Calculated properties

Task: estimate the PBEsol result for Cd2 Ga3 In1 O8 in #166.
Answer: energy of formation -1.68 eV/atom

Q: What does PBE give for ordered Sc0.5Ga0.5N in #123?
A: The energy of formation is -1.08 eV/atom.

Task: estimate the LDA result for Co1 F6 K3 in #225 (remark: doubtful: it includes the strain energy of another functional's geometry).
Answer: energy of formation -2.59 eV/atom

Task: estimate the PBE+U result for LiZnNiF6 in P-31c.
Answer: energy of formation -2.44 eV/atom

Q: What does PBE+D3(BJ) give for N2 Sn1 Zn1 in #187?
A: The energy of formation is 0.72 eV/atom.

Task: estimate the PBE result for Ag1 Ge1 Mn1 in #139 (remark: doubtful: it includes the strain energy of another functional's geometry).
Answer: energy of formation 0.19 eV/atom

Task: estimate the LDA result for ordered NbS1.5Se0.5 in #156.
Answer: energy of formation -1.21 eV/atom

Q: What does PBE+D3(BJ) give for ordered GaSe0.5S0.5 in #164 (P-3m1 chemical order, 17% hetero-pairs)?
A: The energy of formation is -0.64 eV/atom.

Q: What does SevenNet-0 (machine-learned potential) give for Al1 As3 B2 N6 in #38 (remark: doubtful: it includes the strain energy of another functional's geometry)?
A: The energy of formation is 0.17 eV/atom.

Q: What does SevenNet-l3i5 (machine-learned potential) give for O3 Ru1 Sr1 in #63?
A: The energy of formation is -1.74 eV/atom.

Task: estimate the PBE result for Hf1 O6 Ti5 in #174 (remark: doubtful: it includes the strain energy of another functional's geometry).
Answer: energy of formation -2.62 eV/atom

Task: estimate the MACE-MPA-0 (machine-learned potential) result for Si2 Ta1 V1 in #166.
Answer: energy of formation -0.07 eV/atom

Task: estimate the RPBE result for Si6 Ta1 W1 Zr1 in #3 (remark: doubtful: it includes the strain energy of another functional's geometry).
Answer: energy of formation -0.39 eV/atom

Task: estimate the r2SCAN+rVV10 result for Fe1 Ni2 Pt1 in #166 (remark: doubtful: it includes the strain energy of another functional's geometry).
Answer: energy of formation -0.03 eV/atom

Task: estimate the PET-MAD-S 1.6 (machine-learned potential) result for CdHgSTe in Pmm2.
Answer: energy of formation -0.46 eV/atom

Task: estimate the rSCAN result for As1 Ga3 P2 in #119.
Answer: energy of formation -0.49 eV/atom

Q: What does PBE give for S4 Sn1 Ti1 in #74?
A: The energy of formation is -0.77 eV/atom.

Task: estimate the MACE-MPA-0 (machine-learned potential) result for Ag2 Al1 In1 Se4 in #39.
Answer: energy of formation -0.50 eV/atom

Q: What does r2SCAN give for Fe1 Hf2 Nb1 O8 in #35?
A: The energy of formation is -3.13 eV/atom.

Q: What does AM05 give for N1 Zr3 in #182 (remark: doubtful: it includes the strain energy of another functional's geometry)?
A: The energy of formation is -0.99 eV/atom.

Task: estimate the LDA result for Ge1 Sc2 Te4 in #166 (remark: doubtful: it includes the strain energy of another functional's geometry).
Answer: energy of formation -0.26 eV/atom

Q: What does vdW-DF-C09 give for C4 Ge1 Pb5 in #160 (remark: doubtful: it includes the strain energy of another functional's geometry)?
A: The energy of formation is 1.34 eV/atom.

Q: What does r2SCAN give for Mo1 Nb2 Se8 W1 in #25 (remark: doubtful: it includes the strain energy of another functional's geometry)?
A: The energy of formation is -0.80 eV/atom.

Q: What does MACE-MPA-0 (machine-learned potential) give for O7 Sc1 Si2 Y1 in #5?
A: The energy of formation is -3.37 eV/atom.

Q: What does PBEsol give for ZnIn2Te4 in I-4?
A: The energy of formation is -0.32 eV/atom.

Task: estimate the WC result for C7 Hf2 Ta4 W1 in #8 (remark: doubtful: it includes the strain energy of another functional's geometry).
Answer: energy of formation -0.74 eV/atom

Q: What does TPSS give for PbBi in R-3m (remark: doubtful: it includes the strain energy of another functional's geometry)?
A: The energy of formation is 0.02 eV/atom.

Task: estimate the PET-MAD-S 1.6 (machine-learned potential) result for Li1 Na2 S3 in #38.
Answer: energy of formation -1.01 eV/atom

Q: What does PBE give for Ge1 Pt1 Ru1 Si1 in #31?
A: The energy of formation is -0.51 eV/atom.

Task: estimate the PBEsol result for fluorite-type SiO2.
Answer: energy of formation -1.73 eV/atom
When SiO2 (P3221) is measured, the formation enthalpy is -910.6 kJ/mol, or -3.146 eV/atom (298.15 K, CODATA key value).

Q: What does r2SCAN+rVV10 give for 1T-PtSe2 in P-3m1 (remark: doubtful: it includes the strain energy of another functional's geometry)?
A: The energy of formation is -0.43 eV/atom.

Task: estimate the PBEsol result for Ge3N4 in I-43d (remark: doubtful: it includes the strain energy of another functional's geometry).
Answer: energy of formation -0.15 eV/atom
As measured, Ge3N4 (phase not stated) has a formation enthalpy of -0.0935 eV/atom (298 K).